Calculated properties

compound  symmetry  experiment  theory  volume [Å³ per atom]
Sc2YLaO6  Pmn21  -  SevenNet-0 (machine-learned potential)  13.1
ordered SnSe0.5Te0.5  P21/m  -  r²SCAN+rVV10  29.9
ordered Cd0.2Hg0.8S  I-4m2  -  Stillinger-Weber (force field)  25.1
Cs3RbBa4I12  Pm  -  DFT-PBEsol  47.4
Al6As2PSb3  Cm  -  PET-MAD-S 1.6+D3(BJ) (machine-learned potential)  25.3
Ga2AlRh3Th3  Amm2  -  DFT (r2SCAN)  20.4
YPt2Ga2  I4/mmm  -  PET-OMAD-S (machine-learned potential)  17.6
CuCoSi4  R-3m  -  DFT-PBEsol  13.4
Sn3S4TeSe  P3m1  -  PBE+D3(BJ)  24.2
tetragonal hafnium oxide  -  HfO2 (P21/c): volume 11.53 Å³/atom (diffraction)  DFT-PBEsol  11.0
1T-SnSe2  P-3m1  volume 25.74 Å³/atom (diffraction)  PBEsol+D3(BJ)  24.4
scotlandite (lead sulfite)  -  volume 14.77 Å³/atom (diffraction)  DFT-PBEsol  14.5
rock-salt PbSe  Fm-3m  volume 28.45 Å³/atom (120 K, diffraction)  DFT (r2SCAN)  29.5
RhIrO4  Cmmm  -  DFT-PBE  10.8
cubic perovskite potassium zinc fluoride  Pm-3m  volume 13.29 Å³/atom (diffraction)  PET-MAD-S 1.6 (machine-learned potential)  13.2
Zr3N2  R-3c  -  DFT-PBE  14.5